Calculated properties

2H-SiC [P6_3mc], +3% (0001) biaxial strain by GW (G₀W₀@PBE) → computed band gap 3.20 eV [expt.: unstrained SiC (2H, P63mc): band gap 3.2 eV]
rock-salt CsCl [Fm-3m] by HSE06@PBE → computed band gap 6.26 eV [expt.: CsCl (Pm-3m): band gap 8.3 eV]
fluorite-type AuGa2 by revPBE → computed band gap 0.00 eV [expt.: band gap 0 eV (CaF2 type, a metal, no gap)]
cubic K2Pt [Fm-3m] by GW (G₀W₀@PBE) → computed band gap 2.46 eV
fluorite-type SrCl2 [Fm-3m], -1.5% axial strain in the [111] direction by PBE → computed band gap 5.16 eV [expt.: unstrained SrCl2 (Fm-3m): band gap 7.5 eV]
cubic perovskite CsCaCl3 [Pm-3m] by HSE06@PBE → computed band gap 6.72 eV
trigonal BaAlSiH [P3m1] by GW (G₀W₀@LDA) → computed band gap 1.05 eV
diamond cubic Si, at 2 gigapascals by PBE0@PBE → computed band gap 1.69 eV [expt.: Si (adamantine, Fd-3m) at ambient pressure: band gap 1.12 eV (300 K)]